Calculated properties

Within r²SCAN+D3(BJ), magnesium sulfide (space group C2/m) is found to have a volume of 23.2 Å³ per atom. When MgS (Fm-3m) is measured, the volume is 17.61 Å³/atom (diffraction).
Within r²SCAN, AlGa2P2Sb (space group Cm) (+2% (100) biaxial strain) is found to have a volume of 23.6 Å³ per atom.
Cr4Pd (space group Fmmm) was studied in PET-OMat-S (machine-learned potential), where its volume equals 12.4 Å³ per atom.
Ga6N4PAs (space group P3m1) was studied in PET-OMAD-S (machine-learned potential), where its volume equals 14.2 Å³ per atom.
Within r²SCAN+D3(BJ)-ATM, Sc2N (space group P6_3mc) (+3.6% (11-20) biaxial strain) is found to have a volume of 16.8 Å³ per atom.
Within r²SCAN, Ba3Au2Zn2As4 (space group P-3m1) is found to have a volume of 26.3 Å³ per atom.
Within PET-OMAD-S (machine-learned potential), Cd2HgZnTe4 (space group P3m1) is found to have a volume of 32.8 Å³ per atom.
Within HSE06, HfTi4Mn (space group C2/m) is found to have a volume of 16.6 Å³ per atom.
Within r²SCAN, hcp Sn (space group P63/mmc) is found to have a volume of 26.9 Å³ per atom. Experimentally, Sn (I41/amd) has a volume of 27.06 Å³/atom (298 K, diffraction).
Ga5AsSb4 (space group R3m) was studied in PBEsol, where its volume equals 27.4 Å³ per atom.
Within PET-OMAD-S (machine-learned potential), GaPTe2Se2 (space group P1) (remark: doubtful: it relaxed to a cell whose proportions differ from the given one's by over 8%) is found to have a volume of 27.7 Å³ per atom.
NaAsTe2 (space group R3m) was studied in PET-MAD-S 1.6+D3(BJ) (machine-learned potential), where its volume equals 28.2 Å³ per atom.
InSbSe (space group Pm) was studied in LDA, where its volume equals 31.8 Å³ per atom.
In3P2As (space group P3m1) was studied in PET-OMAD-S (machine-learned potential), where its volume equals 26.3 Å³ per atom.
TiNiIrSn (space group I-4m2) was studied in SevenNet-0 (machine-learned potential), where its volume equals 15.3 Å³ per atom.
Si3GeC6 (space group Cm) (-1.5% (100) biaxial strain) was studied in OFR2, where its volume equals 10.0 Å³ per atom.